{"compound": "ilmenite BiNaO3", "experimental value": "volume 14.30 Å³/atom (diffraction)", "method": "SevenNet-0 (machine-learned potential)", "volume [Å³ per atom]": 15.1}
{"compound": "ordered Hg0.25Zn0.75S0.5Se0.5", "space_group": "Pmm2", "method": "PBEsol+D3(BJ)", "calculated band gap [eV]": 0.86}
{"compound": "CoF3", "space_group": "R-3c", "experimental value": "density 3.88 g/cm³ (hexagonal)", "method": "GGA-PBE", "density [g/cm³]": 4.060}
{"compound": "TiPbCSn", "space_group": "P3m1", "method": "SevenNet-0 (machine-learned potential)", "remark": "without LO-TO splitting", "highest zone-center phonon frequency [cm⁻¹]": 693}
{"compound": "Ni3Cu3Sn2", "space_group": "Pm", "method": "MACE-MPA-0 (machine-learned potential)", "bulk modulus [GPa]": 135}
{"compound": "PdIrGe", "space_group": "P4/nmm", "method": "GGA-PBE", "volume [Å³ per atom]": 16.1}
{"compound": "Co5Ru", "space_group": "Amm2", "method": "GGA-PBEsol", "lattice constant a [Å]": 3.993, "lattice constant b [Å]": 2.509, "lattice constant c [Å]": 12.96, "density [g/cm³]": 10.12, "mean distance to the nearest neighbour [Å]": 2.446, "shortest distance from Co to its first shell of neighbours [Å]": 2.418}
{"compound": "CdSn2ZnO4", "space_group": "P4mm", "method": "r²SCAN", "calculated smallest direct gap [eV]": 1.461}
{"compound": "Li3TlTe3", "space_group": "Pm-3m", "system": "+1% biaxial strain in the (111) plane", "method": "MACE-MPA-0 (machine-learned potential)", "volume [Å³ per atom]": 32.1}
{"compound": "CdPbS2", "space_group": "Cm", "system": "-2.25% uniaxial strain along [001]", "method": "GGA-PBE", "energy relative to the unstrained cell [meV/atom]": 2.267, "uniaxial stress, positive in tension [GPa]": -1.341}
{"compound": "Sc4YN5", "space_group": "I4/m", "method": "optB88-vdW", "volume [Å³ per atom]": 12.2}
{"compound": "Pb3Y5", "space_group": "P63/mcm", "method": "SCAN", "density of states within about 0.4 eV of the Fermi level [states/eV per atom]": 0.593}
{"compound": "ordered Sb2Se1.5Te1.5", "space_group": "Pm", "method": "PBEsol0", "calculated smallest direct gap [eV]": 1.510}
{"compound": "Cd3SeTe2", "space_group": "P3m1", "system": "+2% uniaxial strain along [0001]", "method": "GGA-PBEsol", "volume [Å³ per atom]": 32.5}
{"compound": "VTa3S10", "space_group": "Cm", "method": "r2SCAN+rVV10", "calculated band gap [eV]": 0.00}
{"compound": "InTe", "space_group": "C2/m", "system": "on the lattice of InSe", "method": "PBE+D3(BJ)", "lowest optical phonon at the zone centre (negative if imaginary) [cm⁻¹]": 32.49}